Mn2Ga2S5 (P-3m1): theory against experiment

Highest zone-center phonon (calculated without LO-TO splitting)
- expt.: 432 cm⁻¹ (single crystal, Raman)
- calculated, r²SCAN+rVV10: 447 cm⁻¹

Density
- expt.: 3.73 g/cm³ (trigonal)
- calculated, r²SCAN+rVV10: 3.83 g/cm³
- calculated, PBE: 3.54 g/cm³
- calculated, r2SCAN: 3.72 g/cm³
- calculated, r²SCAN+U+rVV10: 3.78 g/cm³

Direct gap
- expt.: 1.92 eV (smallest direct gap, powder, diffuse reflectance)
- calculated, r2SCAN: 1.00 eV
- calculated, r²SCAN+U+rVV10: 1.02 eV
- calculated, GW (G0W0@r²SCAN): 1.84 eV
- calculated, HSE06: 1.79 eV
- calculated, PBE: 0.41 eV
- calculated, r²SCAN+rVV10: 1.02 eV

Band gap
- expt.: 1.58 eV (powder, diffuse reflectance)
- calculated, r²SCAN+U+rVV10: 1.02 eV
- calculated, GW (G0W0@r²SCAN): 1.59 eV
- calculated, HSE06: 1.53 eV
- calculated, PBE: 0.17 eV
- calculated, r²SCAN+rVV10: 0.80 eV
- calculated, r2SCAN: 0.77 eV